According to DFT-r2SCAN, Zn₃Ge₂ (P4/mbm) (on the lattice of Hf3Ge2) has a mean distance to the nearest neighbour of 2.589 Å and a mean distance from the Zn site to its first shell of neighbours of 2.723 Å.
According to DFT-PBEsol, C (Fd-3m) (-1.5% biaxial strain in the (001) plane) has a volume of 5.5 Å³/atom. In experiments on unstrained C (Fd-3m), the volume is 5.67 Å³/atom (323 K, diffraction).
At the DFT-PBE level, Ti3NiSi4 (Pmc21) shows a volume of 14.4 Å³/atom.
According to DFT-PBEsol, ordered Sn₀.₅Ge₀.₅ (C2/m) (+4.5% biaxial strain in the (010) plane, other dimensions held) has a density of states within about 0.2 eV of the Fermi level of 0.493 states/eV per atom, an energy relative to the unstrained cell of 39.39 meV/atom and a mean in-plane stress, positive in tension of 5.285 GPa.
According to PW91, alpha-CdSO₄ (Pmn2₁) has an electron effective mass of 0.43 m_e.
At the DFT-PBEsol level, AlB3N2P2 (R3m) (at 9 GPa) shows a computed smallest direct gap of 1.069 eV.
At the AM05 level, TiNbCu₆ (Pmm2) shows a formation energy of -0.02 eV/atom.
According to DFT-PBE, GeHf₅N₈ (I-4) (+2% biaxial strain in the (001) plane) has a lattice constant a of 7.640 Å, a lattice constant c of 6.597 Å, a density of 9.291 g/cm³, a mean distance to the nearest neighbour of 1.984 Å, a shortest distance from N to its first shell of neighbours of 1.917 Å and a longest distance from N to its first shell of neighbours of 2.276 Å.
According to MACE-MPA-0 (machine-learned potential), V (Im-3m) has a bulk modulus of 185 GPa. As measured, it has a bulk modulus of 160 GPa (bcc).
According to PET-MAD-S 1.6 (machine-learned potential), ordered Sn₀.₂₅Si₀.₂₅Ge₀.₅ (R3m) (-1.2% uniaxial strain along [0001]) has a volume of 24.9 Å³/atom.
At the DFT-PBEsol level, Sn₃SSe₂ (I4/mmm) shows a density of 5.932 g/cm³, a mean distance to the nearest neighbour of 2.906 Å, a lattice constant a of 4.163 Å, a lattice constant c of 17.64 Å and a mean distance from the Sn site to its 6 nearest neighbours of 2.943 Å.
According to GW (G0W0 from PBEsol), Cs3Bi (Fm-3m) has a computed band gap of 0.76 eV. Experiment gives it a band gap of 0.55 eV (β).
According to rigid-ion Morse (force field), SnGeSi2O8 (P1) (+1.5% uniaxial strain along [001], other dimensions held) (remark: doubtful) has a uniaxial stress, positive in tension of 0.625 GPa.
At the PET-MAD-S 1.6 (machine-learned potential) level, ordered Mg₀.₅Hg₀.₅Se₀.₇₅Te₀.₂₅ (P3m1) shows a shear modulus (Hill average) of 13.48 GPa, a Young's modulus (Hill average) of 36.69 GPa, an elastic constant C11 of 63.56 GPa, an elastic constant C12 of 36.82 GPa, an elastic constant C13 of 29.74 GPa and an elastic constant C33 of 76.11 GPa.
According to GFN1-xTB (tight binding), Bi3SbTe6 (R-3m) has a lowest optical phonon at the zone centre (negative if imaginary) of 22.41 cm⁻¹.
According to PET-OMAD-S (machine-learned potential), TaWMoP₃ (P-6) has a bulk modulus of 218 GPa.
At the DFT-PBEsol level, L12 Pd3Sn (Pm-3m) (on the lattice of Pd3Ga) shows a mean Fermi velocity of 2.716 10⁵ m/s.
According to DFT (LDA), ordered Cd₀.₅Zn₀.₅Sc₂O₄ (F-43m) has a computed smallest direct gap of 2.909 eV.
At the rev-vdW-DF2 level, WReS₄ (P-6m2) shows a density of 7.731 g/cm³, a mean distance to the nearest neighbour of 2.411 Å, a lattice constant a of 3.182 Å, a lattice constant c of 12.21 Å and a mean distance from the W site to its 6 nearest neighbours of 2.420 Å.
At the PBE0@PBE level, Ga2Al2P3As (Pm) (+3.6% uniaxial strain along [100]) shows a computed smallest direct gap of 2.740 eV.
At the PET-OMat-S (machine-learned potential) level, CsCl-type AgF (+2% biaxial strain in the (001) plane) shows a lowest optical phonon at the zone centre (negative if imaginary) of 99.51 cm⁻¹.
According to DFT-PBE, ordered CuIn₀.₅Ga₀.₅O₂ (P-3m1) (on the lattice of Cu2InAlO4) has a computed band gap of 0.47 eV.
According to DFT-PBEsol, Ca₃ZnS₄ (Pm-3m) has a shear modulus (Hill average) of 39.92 GPa, a Young's modulus (Hill average) of 99.49 GPa, an elastic constant C11 of 140.0 GPa, an elastic constant C12 of 27.98 GPa, an elastic constant C44 of 31.73 GPa and a Poisson's ratio (Hill average) of 0.246.
According to DFT-PBEsol, AgHF₂ (R-3m) (at 12 GPa) has a density of 6.207 g/cm³, a mean distance to the nearest neighbour of 1.435 Å, a shortest distance from F to its first shell of neighbours of 1.124 Å, a longest distance from F to its first shell of neighbours of 1.124 Å and a change in volume of -29.45 %.